Compound  Space group  System  Method  Result  experiment
B32 LiCd  -  -  PET-OMAD-S (machine-learned potential)  shear modulus (Hill average) 17.38 GPa; Young's modulus (Hill average) 45.77 GPa; elastic constant C11 48.99 GPa; elastic constant C12 38.01 GPa; elastic constant C44 35.67 GPa; Poisson's ratio (Hill average) 0.317  -
antifluorite magnesium stannide  -  at 1.5 GPa  PET-OMAD-S (machine-learned potential)  shear modulus (Hill average) 23.16 GPa; Young's modulus (Hill average) 59.50 GPa; elastic constant C11 71.94 GPa; elastic constant C12 33.08 GPa; elastic constant C44 26.05 GPa; Poisson's ratio (Hill average) 0.285  Mg2Sn (Fm-3m) at ambient pressure: shear modulus 34.2 GPa (single crystal, isotropic average of measured single-crystal elastic constants), C11 82.4 GPa (300 K), C12 20.8 GPa (sound velocities), C44 36.6 GPa (300 K)
InAlO3  No. 160  -  PET-OMAD-S+D3(BJ) (machine-learned potential)  shear modulus (Hill average) 87.81 GPa; Young's modulus (Hill average) 229.6 GPa; elastic constant C11 303.2 GPa; elastic constant C12 162.9 GPa; elastic constant C13 132.6 GPa; elastic constant C33 324.8 GPa  -
Na2O  Fm-3m  -  PBEsol  shear modulus (Hill average) 32.19 GPa; Young's modulus (Hill average) 79.12 GPa; elastic constant C11 107.4 GPa; elastic constant C12 19.24 GPa; elastic constant C44 26.03 GPa; Poisson's ratio (Hill average) 0.229  -
antifluorite lithium sulfide  No. 225  -  PBEsol  shear modulus (Hill average) 33.70 GPa; Young's modulus (Hill average) 80.02 GPa; elastic constant C11 86.46 GPa; elastic constant C12 20.73 GPa; elastic constant C44 34.27 GPa; highest zone-centre vibration of the computed cell 509.3 cm⁻¹  -
Ta3Mo  No. 225  -  PET-OMAD-S (machine-learned potential)  shear modulus (Hill average) 34.65 GPa; Young's modulus (Hill average) 98.10 GPa; highest zone-centre vibration of the computed cell 203.9 cm⁻¹; energy of mixing from Mo and Ta in the Im-3m structure -63.88 meV/atom; Poisson's ratio (Hill average) 0.416; longitudinal speed of sound in a polycrystal 3.914 km/s  -
HfSnTe4  No. 82  -  PET-OMAD-S (machine-learned potential)  shear modulus (Hill average) 9.32 GPa; Young's modulus (Hill average) 22.89 GPa; elastic constant C11 21.13 GPa; elastic constant C12 6.11 GPa; elastic constant C13 11.72 GPa; elastic constant C33 29.73 GPa  -
SrLa3  No. 221  -  PET-OMAD-S (machine-learned potential)  shear modulus (Hill average) 7.39 GPa; Young's modulus (Hill average) 19.85 GPa; highest zone-centre vibration of the computed cell 104.1 cm⁻¹; energy of mixing from Sr and La in the Fm-3m structure 148.6 meV/atom; Poisson's ratio (Hill average) 0.343; longitudinal speed of sound in a polycrystal 2.350 km/s  -